Within r²SCAN-L, TaRh (Pnma) (remark: doubtful: it includes the strain energy of another functional's geometry) is found to have a formation energy of -0.39 eV per atom.

AlB2-type hafnium diboride (P6/mmm) was studied in WC, where its density of states within about 0.2 eV of the Fermi level equals 0.093 states/eV per atom.

Within DFT-PBEsol, MnCo2B4 (Immm) (90° spiral spin structure) is found to have a magnetic moment of 0.00 μB per atom.

Zr4CoNi (I422) was studied in DFT-r2SCAN, where its elastic constant C33 equals 162.8 GPa, its elastic constant C44 equals 27.65 GPa, its Poisson's ratio (Hill average) equals 0.407, its longitudinal speed of sound in a polycrystal equals 4.593 km/s, its transverse speed of sound in a polycrystal equals 1.817 km/s and its elastic Debye temperature equals 232.9 K.

BaLa2PbO6 (R-3) was studied in DFT-HSE06, where its formation energy equals -2.56 eV per atom.

Within PET-OMat-S (machine-learned potential), Cr2TiVN4 (Cm) is found to have a lowest optical phonon at the zone centre (negative if imaginary) of 71.10 cm⁻¹.

AgCuAuI2Br2 (Ama2) was studied in GFN1-xTB (tight binding), where its bulk modulus equals 18 GPa.

Experimentally, V3Sn (Pm-3n) has a formation enthalpy of -66.9 kJ/mol (cubic, 298 K). A15 V3Sn (Pm-3n) was studied in DFT-HSE06, where its formation energy equals -0.15 eV per atom.

PbBiAsS5 (P-1) was studied in DFT-HSE06, where its formation energy equals -0.27 eV per atom.

Within MACE-MPA-0 (machine-learned potential), NbW3Mo (Fmm2) (+3% uniaxial strain along [010]) is found to have an energy relative to the unstrained cell of 13.86 meV/atom and a uniaxial stress, positive in tension of 8.975 GPa.

Within DFT-HSE06, Ca5MgTe5S (Cm) (-0.75% biaxial strain parallel to (100)) is found to have a longest distance from Ca to its first shell of neighbours of 3.308 Å and a strain normal to the (100) plane of 0.532 %.

Mg3HfTi2Pt6 (Cmmm) was studied in DFT-r2SCAN, where its density equals 13.21 g/cm³, its mean distance to the nearest neighbour equals 2.734 Å, its lattice constant a equals 4.144 Å, its lattice constant b equals 12.43 Å, its lattice constant c equals 7.404 Å and its mean distance from the Pt site to its first shell of neighbours equals 2.916 Å.

TiPdNiGa (F-43m) was studied in DFT-PBEsol, where its volume equals 13.6 Å³ per atom.

Within DFT-PBEsol, Li2CdSTe (P3m1) ((0001)-plane biaxial strain: +4.5%, cell clamped out of plane) is found to have an electron effective mass of 0.14 electron masses.

Within r²SCANh, Zn2In2S2Se3 (P-3m1) is found to have a calculated band gap of 1.21 eV.

Within WC, K2BaPtO4 (I-4m2) is found to have a density of states within about 0.2 eV of the Fermi level of 1.338 states/eV per atom.

Pb5Zn2Se3Te4 (Imm2) was studied in PET-MAD-S 1.6 (machine-learned potential), where its lowest optical phonon at the zone centre (negative if imaginary) equals -124.5 cm⁻¹.

Li4FeAs2 (Immm) was studied in HISS, where its calculated band gap equals 0.00 eV.

Within DFT (LDA), ordered Ba0.5Sr0.5O (P4/mmm) is found to have a volume of 18.4 Å³ per atom.

Within PET-MAD-S 1.6 (machine-learned potential), KLaBr4 (P4/mmm) is found to have a bulk modulus of 26 GPa.

Within CHGNet 0.3.0 (machine-learned potential), Cu2NiSn (P4/mmm) (uniaxial strain ∥ [110]: -4.5%, transverse dimensions constant) is found to have an energy relative to the unstrained cell of 21.50 meV/atom and a uniaxial stress, positive in tension of -12.51 GPa.

Within DFT-PBEsol, Re3Si (Fm-3m) (at the lattice parameters of Ti3Si) (remark: doubtful) is found to have a mean Fermi velocity of 3.526 10⁵ m/s.

Within DFT-r2SCAN, Ag2HgSiSeTe3 (P1) (remark: doubtful) is found to have a hole mass (harmonic mean over directions) of 0.357 m_e.

Within MACE-MPA-0 (machine-learned potential), LuYAsSb (R3m) (at the lattice parameters of LaYAsSb) is found to have a bulk modulus of 41 GPa.

Within DFT-r2SCAN, In3PAs2 (I-4m2) is found to have an elastic constant C33 of 87.48 GPa, an elastic constant C44 of 40.86 GPa, a Poisson's ratio (Hill average) of 0.284, a Vickers hardness (empirical estimate) of 4.644 GPa, a longitudinal speed of sound in a polycrystal of 4.398 km/s and a transverse speed of sound in a polycrystal of 2.414 km/s.

MgSc2Zr (P4/mmm) was studied in r²SCAN+rVV10, where its density of states within about 0.2 eV of the Fermi level equals 0.974 states/eV per atom and its mean Fermi velocity equals 2.467 10⁵ m/s.

Mo3VSe3Te5 (P3m1) (at 1.5 GPa) was studied in rev-vdW-DF2, where its volume equals 22.6 Å³ per atom.

Within PET-OMat-S (machine-learned potential), PtCo3Ag3Cu (P-4m2) is found to have a formation energy of 0.27 eV per atom.

When unstrained CS2 (Cmce) is measured, the highest zone-centre phonon is 1530 cm⁻¹ (ATR infrared). CS2 (carbon disulphide) (P42/mnm) (+0.75% biaxial strain parallel to (001)) was studied in DFT (LDA) (remark: without LO-TO splitting), where its highest zone-center phonon equals 1532 cm⁻¹.

TlBiF6 (R-3) was studied in PBEsol+SOC, where its hole mass (harmonic mean over directions) equals 2.889 m_e.

Within DFT-HSE06, Pb3ZnSSe3 (Amm2) (at 0.5 GPa) is found to have a lattice constant a of 4.221 Å, a lattice constant b of 11.46 Å, a lattice constant c of 9.146 Å, a density of 7.179 g/cm³, a mean distance to the nearest neighbour of 2.655 Å and a shortest distance from Pb to its first shell of neighbours of 2.743 Å.

Nb3Mo2VC2N4 (Cm) was studied in DFT-HSE06, where its density of states within about 0.4 eV of the Fermi level equals 0.257 states/eV per atom.